Simulation summary

alpha-quartz BeF2 by HSE06@PBE -> calculated widest band gap in the vicinity of the Fermi level 10.93 eV, calculated energy separation between the highest filled and lowest empty states 10.93 eV
Mg2Zr3O8 [P63mc], Mg_Zr^{×}, 26 atoms/cell by PBE0@PBE -> calculated widest band gap in the vicinity of the Fermi level 3.121 eV, calculated energy separation between the highest filled and lowest empty states 2.915 eV, net μ_spin per cell 2 Bohr magnetons, maximum atom-resolved spin moment 0.430 Bohr magnetons
ScSbSeTe2, Te_Sb^{×} in a sheet, 35 atoms/cell by HSEsol -> calculated widest band gap in the vicinity of the Fermi level 0.630 eV, net μ_spin per cell 1 Bohr magnetons, maximum atom-resolved spin moment 0.236 Bohr magnetons
ordered ZnS0.5Se0.5 [R3m] by rSCAN -> calculated widest band gap in the vicinity of the Fermi level 2.071 eV, calculated energy separation between the highest filled and lowest empty states 2.071 eV
2H-LiNbS2 [P63/mmc], V_S^{×}, 32 atoms/cell by HSE06@PBE -> calculated widest band gap in the vicinity of the Fermi level 0.995 eV, calculated energy separation between the highest filled and lowest empty states 0.995 eV
ordered AlP0.5As0.5 [P-4m2], P_Al^{×}, 32 atoms/cell by PBE+D3(BJ) -> calculated widest band gap in the vicinity of the Fermi level 0.603 eV, calculated energy separation between the highest filled and lowest empty states 0.059 eV
ScAl3O6 [R3], Cd_Sc, 1 out of 4 by HSE06 -> calculated widest band gap in the vicinity of the Fermi level 6.147 eV, calculated energy separation between the highest filled and lowest empty states 0.000 eV, net μ_spin per cell 1 Bohr magnetons, maximum atom-resolved spin moment 0.138 Bohr magnetons
GaAl2N3 [Pm] by PBE -> calculated widest band gap in the vicinity of the Fermi level 2.993 eV, calculated energy separation between the highest filled and lowest empty states 2.993 eV [observed: GaAl2N3 (alloy, P63mc): band gap = 4.87 eV (film, optical transmittance and reflectance)]
K2PdCl4 [P4/mmm], +0.75% biaxial strain in the (001) plane by HSEsol (remark: doubtful) -> calculated widest band gap in the vicinity of the Fermi level 3.179 eV [observed: unstrained K2PdCl4 (P4/mmm): optical gap = 1.83 eV (single crystal, 8 K, optical absorption)]
GaSBr, As substituting for S in a sheet, 8.33% As by PBEsol -> calculated widest band gap in the vicinity of the Fermi level 0.811 eV, calculated energy separation between the highest filled and lowest empty states 0.000 eV
La3YO6 [P3m1] by HSE06@PBE -> calculated widest band gap in the vicinity of the Fermi level 5.712 eV, calculated energy separation between the highest filled and lowest empty states 5.712 eV
Ga2AlAs3 [P21] by WC -> calculated widest band gap in the vicinity of the Fermi level 0.943 eV, calculated energy separation between the highest filled and lowest empty states 0.943 eV
SnGeSiN4 [Pm], C substituting for N (site 8 of 8), 12.5% C by r2SCAN (remark: doubtful) -> calculated widest band gap in the vicinity of the Fermi level 1.144 eV
ordered CdS0.25Se0.75 [R3m], Zn_Cd (site 2 of 4), 1 out of 16 by PBE -> calculated widest band gap in the vicinity of the Fermi level 0.798 eV, calculated energy separation between the highest filled and lowest empty states 0.798 eV
AlF3 [Cmcm], neutral F vacancy (site 4 of 4), 24-atom cell by PBE+D3(BJ) -> calculated widest band gap in the vicinity of the Fermi level 4.485 eV, calculated energy separation between the highest filled and lowest empty states 1.181 eV [observed: undoped AlF3 (R-3c): band gap = 11.0 eV (approximate value)]
ordered In0.25Ga0.25Al0.5Sb [P-4m2], Ge_Sb (next to 2 Al and 2 In), 6.25% Ge-doped by PBE -> calculated widest band gap in the vicinity of the Fermi level 0.244 eV, calculated energy separation between the highest filled and lowest empty states 0.000 eV